{"formula": "Al2PAs", "sg": "R3m", "xc": "DFT (PBEsol)", "formation enthalpy [eV per atom]": -0.50}
{"formula": "Be2SeTe", "sg": "I-42d", "xc": "DFT-LDA", "V/N [Å³/atom]": 18.8}
{"formula": "Ca2SiTe4", "sg": "I-42m", "xc": "r2SCAN meta-GGA", "mean electronic dielectric constant ε∞": 4.658, "isotropically averaged refractive index n(λ → ∞)": 2.158}
{"formula": "Nb2AsP", "sg": "Imm2", "xc": "r2SCAN meta-GGA", "remark": "doubtful", "total EPC strength λ": 0.063, "average distance an electron travels between collisions at room temperature [nm]": 33.83}
{"formula": "V3S2", "sg": "I4/mmm", "case": "under 1.5 GPa pressure", "xc": "HSE06+D3(BJ)", "remark": "without LO-TO splitting", "highest phonon wavenumber at q = 0 (without LO–TO splitting) [cm-1]": 443}
{"formula": "Ni3Nb2Mg", "sg": "P4/mmm", "case": "-1.6% biaxial strain parallel to (001)", "xc": "DFT (PBEsol)", "electronic DOS in a window of about ±0.2 eV centered on the Fermi energy [states/eV per atom]": 0.649, "total energy per atom referenced to zero strain [meV atom⁻¹]": 5.025, "average in-plane normal stress (+ tensile, − compressive) [GPa]": -3.864}
{"formula": "ZnSnMg4O6", "sg": "C2/m", "xc": "DFT (PBEsol)", "hole effective mass (harmonic mean over directions) [mₑ]": 2.188, "GH [GPa]": 46.00, "Hill-averaged Young's modulus [GPa]": 123.9, "Poisson's ratio (Hill)": 0.347, "longitudinal sound velocity vl (polycrystalline) [km/s]": 6.315}
{"formula": "CaLuPO", "sg": "R-3m", "xc": "PBEsol+D3(BJ)", "hole effective mass (harmonic mean over directions) [mₑ]": 1.892}
{"formula": "GaAlIn2Se6", "sg": "P1", "xc": "DFT (PBEsol)", "transverse sound velocity vt of the polycrystalline aggregate [km/s]": 1.806, "elastic-constant Debye temperature TD [K]": 199.8}
{"formula": "SnGaNi", "sg": "F-43m", "xc": "DFT (PBEsol)", "bulk modulus [GPa]": 105}
{"formula": "AgSF6", "sg": "Fm-3m", "xc": "PET-MAD-S 1.6 (machine-learned potential)", "V/N [Å³/atom]": 16.9}
{"formula": "AlGa5InP7", "sg": "R3m", "xc": "HSE06 hybrid DFT", "formation enthalpy [eV per atom]": -0.51}
{"formula": "Co2LuGe2", "sg": "I4/mmm", "case": "-1.5% axial strain in the [001] direction", "xc": "MACE-MPA-0 (machine-learned potential)", "V/N [Å³/atom]": 15.5}
{"formula": "ZrGeO4", "sg": "Cmmm", "case": "under 6 GPa pressure", "xc": "HSE06 hybrid DFT", "computed band gap Eg [eV]": 3.24}
{"formula": "Hg2Cd2Mg2TeS5", "sg": "C2", "xc": "r2SCAN meta-GGA", "remark": "doubtful", "mean electronic dielectric constant ε∞": 6.075, "isotropically averaged refractive index n(λ → ∞)": 2.465}
{"formula": "ZrS2", "sg": "R-3m", "xc": "HSE06+D3(BJ)", "computed direct band gap [eV]": 2.200}
{"formula": "MoWO6", "sg": "R3m", "case": "uniaxial strain ∥ [0001]: +2%, transverse dimensions constant", "xc": "HSE06 hybrid DFT", "average nearest-neighbor distance [Å]": 1.755, "min. Mo–1NN distance [Å]": 1.747, "largest Mo–ligand distance in the first coordination shell [Å]": 1.747}
{"formula": "zeta′-SnAu5", "case": "under 15 GPa pressure", "xc": "DFT (PBEsol)", "V/N [Å³/atom]": 16.5, "measured": "SnAu5 (R32) at ambient pressure: volume 17.88 Å³/atom (diffraction)"}
{"formula": "TiAg2BeSe4", "sg": "I-4", "xc": "DFT-LDA", "V/N [Å³/atom]": 21.9}
{"formula": "PbSnSi2", "sg": "R3m", "xc": "DFT (PBEsol)", "formation enthalpy [eV per atom]": 0.31}
{"formula": "Ir3V2Si", "sg": "P4/mmm", "xc": "LAK", "formation enthalpy [eV per atom]": -0.62}
{"formula": "AlY3GeO8", "sg": "Cm", "xc": "optPBE-vdW", "computed direct band gap [eV]": 2.993}
{"formula": "PtAg2F6", "sg": "R-3", "case": "[1-100]–[0001] shear strain: +2.25%", "xc": "SG4", "mean electronic dielectric constant ε∞": 3.314, "isotropically averaged refractive index n(λ → ∞)": 1.820}
{"formula": "Ga3InTe2Se2", "sg": "R3m", "case": "+0.5% biaxial strain parallel to (0001)", "xc": "PET-OMat-S+D3(BJ) (machine-learned potential)", "V/N [Å³/atom]": 28.5}
{"formula": "chalcopyrite MgSiP2", "sg": "I-42d", "case": "uniaxial strain ∥ [001]: -2.25%, transverse dimensions constant", "xc": "WC", "total energy per atom referenced to zero strain [meV atom⁻¹]": 2.531, "σ (uniaxial, tension positive) [GPa]": -1.726}
{"formula": "Ga4InP4Sb", "sg": "R3m", "xc": "r2SCAN+rVV10", "electronic DOS in a window of about ±0.2 eV centered on the Fermi energy [states/eV per atom]": 0.108}
{"formula": "HfTi6SiC4", "sg": "P-6m2", "xc": "r2SCAN+rVV10+SOC", "electronic DOS in a window of about ±0.4 eV centered on the Fermi energy [states/eV per atom]": 0.430}
{"formula": "AgPbTeF", "sg": "P4/nmm", "xc": "r2SCANh", "computed band gap Eg [eV]": 1.64}
{"formula": "InP", "sg": "Cmc21", "xc": "r2SCANh", "computed band gap Eg [eV]": 1.60, "measured": "InP (sphalerite, F-43m): band gap 1.35 eV (at Γ)"}
{"formula": "PbSnGe3Si3", "sg": "Pm", "case": "+1% biaxial strain parallel to (001)", "xc": "DFT (PBEsol)", "V/N [Å³/atom]": 25.1}
{"formula": "RhRbS2", "sg": "R-3m", "xc": "DFT (PBEsol)", "remark": "doubtful: two programs disagree under PBEsol", "CBM effective mass [mₑ]": 0.35}
{"formula": "PdRuTi4", "sg": "P4/mmm", "xc": "HISS", "computed band gap Eg [eV]": 0.00}